| formula | symmetry | system | functional | remark | top zone-centre optical mode [1/cm] | experimental value |
|---|---|---|---|---|---|---|
| HfSi$_2$ | Fddd, no. 70 | - | PET-MAD-S 1.6 (machine-learned potential) | without LO-TO splitting | 349 | - |
| Ti$_2$NbMoC$_4$ | P2/m, no. 10 | - | PET-MAD-S 1.6 (machine-learned potential) | without LO-TO splitting | 681 | - |
| CaSO$_4$ | F$\bar{4}$3m, no. 216 | +2% uniaxial deformation along [111] | RPBE | without LO-TO splitting | 1054 | unstrained CaSO4 (Cmcm): highest zone-centre phonon = 1160 cm⁻¹ (Raman) |
| ZrGeO4 | P-4m2 | - | rigid-ion Morse (force field) | without LO-TO splitting | 1000 | ZrGeO4 (I41/a): highest zone-centre phonon = 802 cm⁻¹ (powder, Raman spectroscopy) |
| RuPdPt2Ge4 | Pm | - | SevenNet-0 (machine-learned potential) | without LO-TO splitting | 205 | - |
| 3R-CaSi$_2$ | R$\bar{3}$m, no. 166 | - | GGA-PBE | without LO-TO splitting | 415 | CaSi2 (layered Zintl phase, R-3m): highest zone-centre phonon = 415 cm⁻¹ (powder, Raman spectroscopy) |
| GaAlO3 | R-3 | +1.6% biaxial strain in the (0001) plane, other dimensions held | PET-MAD-S 1.6+D3(BJ) (machine-learned potential) | without LO-TO splitting | 696 | - |
| NbSe$_2$ | - | 2D form, uniaxially strained in-plane by +1.5%, normal to a shortest lattice vector, remaining dimensions unchanged | optB88-vdW | without LO-TO splitting | 279 | - |
| In$_3$AsSb$_2$ | Imm2, no. 44 | 4 GPa | GGA-PBEsol | without LO-TO splitting | 231 | - |
| Ge$_2$ZrSnO$_6$ | R3m, no. 160 | - | MACE-MPA-0+D3(BJ) (machine-learned potential) | without LO-TO splitting | 714 | - |
| ZnHgSeTe | Pmm2, no. 25 | ε$_{biax}$ = +1% in the (100) plane, all other strains zero | Stillinger-Weber (force field) | without LO-TO splitting | 298 | - |
| NbRh$_6$Ge$_6$ | P6/mmm, no. 191 | - | MACE-MPA-0 (machine-learned potential) | without LO-TO splitting | 300 | - |
| Fe$_2$PdNi | P4/mmm, no. 123 | - | EAM (force field) | without LO-TO splitting | 257 | - |
| hexagonal close-packed Ag | - | ε$_{biax}$ = +3% in the (0001) plane, all other strains zero | EAM (force field) | without LO-TO splitting | 153 | - |
| WO$_3$ | Pm$\bar{3}$m, no. 221 | -1.2% uniaxial deformation along [111] | GGA-PBE | without LO-TO splitting | 561 | - |
| Sc$_2$GaAlO$_6$ | R3, no. 146 | - | MACE-MPA-0+D3(BJ) (machine-learned potential) | without LO-TO splitting | 671 | - |